Calculated properties

IrCu2 (P-3m1) was studied in LAK, where its DOS near E_F (about ±0.2 eV) equals 0.650 states/eV per atom.

Within PET-OMat-S (machine-learned potential), iron arsenide (FeAs) (Fm-3m) (remark: not the ground state) is found to have a total energy with respect to the P63/mmc structure of 381.7 meV per atom.

face-centered cubic metallic rhodium was studied in GGA-PBEsol (remark: doubtful), where its bulk modulus B_0 equals 296 GPa. As measured, it has a bulk modulus of 270.4 GPa (measurement temperature between 1 and 300 K).

Within GGA-PBEsol, As2LiO7Sc (C2) (-1.2% axial strain in the [100] direction) is found to have a length of lattice vector a of 6.685 Å, a unit cell dimension b of 8.609 Å, a lattice parameter c of 4.898 Å, a density ρ of 3.808 g/cm^3, a nearest-neighbor distance averaged over all atoms of 1.762 Å and a shortest center-to-vertex distance in the Li coordination polyhedron of 2.070 Å. When As2LiO7Sc (C2) is measured, a = 6.79, b = 8.532, c = 4.845 Å (single crystal, 293 K, single-crystal X-ray diffraction, on the paper's own axes).

Within LDA, a 2D sheet of tantalum ditelluride (TaTe2) (remark: without LO-TO splitting) is found to have a highest-frequency Γ mode without LO–TO splitting of 214 cm⁻¹.

Within Buckingham (force field), titania (TiO2) (Pnma) ((001)-plane biaxial strain: +1.5%) (remark: doubtful: it relaxed to a cell whose proportions differ from the given one's by over 8%) is found to have a strain energy E_s of 2.781 meV per atom and an average in-plane stress (tensile positive) of 1.750 GPa.

Within GGA-PBEsol, β-manganese monoboride (ISPIN = 1) (remark: doubtful: it includes the strain energy of another functional's geometry) is found to have an energy relative to the FM-initialized state of 139.8 meV per Mn atom.

Cd2MgSe3 (I-4m2) was studied in GGA-PBE, where its cell volume per atom equals 28.7 Å3/atom.

Within r²SCAN, Ge2SeTe (P21/m) (+2.4% shear strain between [010] and [100]) is found to have a calculated lowest direct band-gap energy E_dir of 0.383 eV.

Within HSE06@PBE, GeN4Si2 (P21/m) (-2% axial strain in the [010] direction) is found to have a calculated band gap of 5.32 eV.

Within GGA-PBEsol, O6SnSr2Zr (P4/m) ((110)-plane biaxial strain: -1%) is found to have a calculated band gap of 3.42 eV.

Within HSEsol, a 2D sheet of AsIn2SbSe3Te3 is found to have a calculated lowest direct band-gap energy E_dir of 1.246 eV.

BiGeSb3Te7 (P3m1) ((0001)-plane biaxial strain: -2.4%) was studied in rev-vdW-DF2, where its length of lattice vector a equals 4.222 Å, its lattice parameter c equals 24.36 Å, its density ρ equals 6.803 g/cm^3, its nearest-neighbor distance averaged over all atoms equals 3.018 Å, its shortest center-to-vertex distance in the Ge coordination polyhedron equals 2.975 Å and its longest Ge–neighbour distance in the first coordination sphere equals 2.979 Å.

ordered Si0.5Ge0.5 (Pmma) (+2.4% axial strain in the [001] direction) was studied in Tersoff (force field), where its strain energy E_s equals 3.982 meV per atom and its uniaxial stress σ (positive in tension) equals 2.518 GPa.

A 2D sheet of ordered Cd0.5Zn0.5Cl2 was studied in GLLB-SC, where its calculated band gap equals 6.66 eV.

Within GFN1-xTB (tight binding), ordered Ga0.5Al0.5P (P-4m2) is found to have a cell volume per atom of 21.9 Å3/atom.

strontium titanium oxide (SrTiO3) (Amm2) was studied in r²SCAN, where its cell volume per atom equals 12.0 Å3/atom. When SrTiO3 (Pm-3m) is measured, the volume is 11.91 Å³/atom (diffraction).

iron platinum (FePt) (Pm-3m) was studied in GGA-PBEsol (remark: not the ground state), where its cell volume per atom equals 13.8 Å3/atom. Experimentally, FePt (P4/mmm) has a volume of 13.70 Å³/atom (diffraction).

Within PET-OMAD-S (machine-learned potential), ordered PbZr0.6Ti0.4O3 (Cm) (-1% axial strain in the [100] direction) is found to have a strain energy E_s of 0.992 meV per atom and a uniaxial stress σ (positive in tension) of -1.463 GPa.

ordered ZnSe0.5S0.5 (P-4m2) was studied in GGA-PBEsol, where its enthalpy of formation equals -0.73 eV atom⁻¹.

ZnSiCl6 (R-3) was studied in GGA-PBE, where its cell volume per atom equals 21.5 Å3/atom.

Within MACE-MPA-0 (machine-learned potential), GeNbO4 (P2/c) is found to have a lowest ω_opt(Γ) (< 0 if imaginary) of -69.50 cm⁻¹.

Within GGA-PBEsol, BaSrZrSnO6 (Pmmm) is found to have a density ρ of 6.260 g/cm^3, a nearest-neighbor distance averaged over all atoms of 2.228 Å, a length of lattice vector a of 4.147 Å, a unit cell dimension b of 5.820 Å, a lattice parameter c of 5.834 Å and a ⟨d⟩ from the Sn site to its 6 NNs of 2.058 Å.

ordered Sc0.5In0.5N (P-3m1) was studied in PET-OMat-S+D3(BJ) (machine-learned potential), where its cell volume per atom equals 12.0 Å3/atom.

Within MS2, Nb2VCN2 (I4mm) is found to have a DOS near E_F (about ±0.2 eV) of 0.415 states/eV per atom, a spin polarisation in the vicinity of the Fermi level of 28.75 % and a maximum spin magnetic moment on a single atom of 1.829 Bohr magnetons.

Within r²SCAN, ordered Cd0.5Hg0.5Te (Cm) (Cm ordering, 39% unlike pairs) is found to have a cell volume per atom of 35.4 Å3/atom.

ordered Mg0.5Zn0.5O (Cm) was studied in GGA-PBE, where its enthalpy of formation equals -2.02 eV atom⁻¹.

A 2D sheet of titanium tribromide (TiBr3) (-1.5% uniaxial strain along the shortest lattice vector) was studied in GGA-PBEsol, where its electron work function equals 4.86 eV.

Within GGA-PBE, L10 TiGa (P4/mmm) (+2.4% biaxial strain in the (001) plane) is found to have a lowest ω_opt(Γ) (< 0 if imaginary) of 163.1 cm⁻¹.

Within r²SCAN, IrRu3 (Pmm2) is found to have a DOS near E_F (about ±0.2 eV) of 0.808 states/eV per atom.

trirutile Al2O6Te was studied in HSE06@PBE, where its calculated lowest direct band-gap energy E_dir equals 3.583 eV.

Within LDA, MoSe2TaTe2 (P3m1) ((0001)-plane biaxial strain: +1.2%) is found to have a cell volume per atom of 22.8 Å3/atom.